First-principles data

According to PBEsol, ordered AlP₀.₅As₀.₅(112̄0) (R3m) (film thickness 9.9 Å) has a mean nearest-neighbour (NN) spacing of 2.369 Å, a distance between the top and bottom atomic planes of the slab of 8.492 Å and a closest atom–atom distance of 2.319 Å. According to PBE, Ti₂MnCo (P4/mmm) (remark: doubtful: it includes the strain energy of another functional's geometry) has a ΔHf of -0.36 eV/atom. At the PBE+D3(BJ) level, V substituting for Nb in NbMoS4 (P-6m2) (1 in 4) shows a density of states within about 0.4 eV of the Fermi energy of 0.348 states/eV per atom, a spin polarization P close to the Fermi level of -7.52 %, a net magnetic moment of the simulation cell (spin only) of 1.467 μ_B and a largest local magnetic moment (spin contribution) of 0.648 μ_B. At the PET-OMat-S (machine-learned potential) level, NiAs-type CrTe shows an atomic volume of 23.3 Å³/atom. When it is measured, the volume is 21.31 Å³/atom (diffraction).